Computed values

Task: estimate the GGA-PBE result for Sr2ZrTiO6 (Fm-3m).
Answer: V/N 13 Å^3/atom

In the lab, GeTe (R3m) shows a bulk modulus of 36.7 GPa (resonant ultrasound spectroscopy at room temperature).
Q: What does GGA-PBEsol give for α-germanium monotelluride?
A: The bulk modulus B_0 is 44 GPa.

Task: estimate the GGA-PBEsol result for AuIn4 (No. 139).
Answer: V/N 23 Å^3/atom

Q: What does LDA give for KAs4O6Br (No. 191) (remark: doubtful: it includes the strain energy of another functional's geometry)?
A: The formation energy per atom is -1.4 eV/atom.

Experiment gives unstrained CoCl2 (rhombohedral, R-3m) an ordered moment of 3.1 μB (for Co, neutron diffraction).
Q: What does vdW-DF-cx give for CdCl2-type CoCl2 (R-3m) (+1.6% uniaxial strain along [11-20])?
A: The maximum spin magnetic moment on a single atom is 2.453 μB, the total energy per atom referenced to zero strain is -0.056 meV atom⁻¹ and the uniaxial normal stress (compression negative) is 0.178 GPa.

As measured, K2Si2O5 (Cc) has a volume of 15.15 Å³/atom (150 K, diffraction).
Task: estimate the PET-OMAD-S (machine-learned potential) result for K2Si2O5 (I41/a).
Answer: V/N 16 Å^3/atom

Task: estimate the PBE+D3(BJ) result for ordered Al1.5Ga1.5N2P (No. 38).
Answer: V/N 14 Å^3/atom

Q: What does PBE+U give for EuCoNiBi2 (P4/nmm)?
A: The magnetization M is 1.5 μ_B/atom.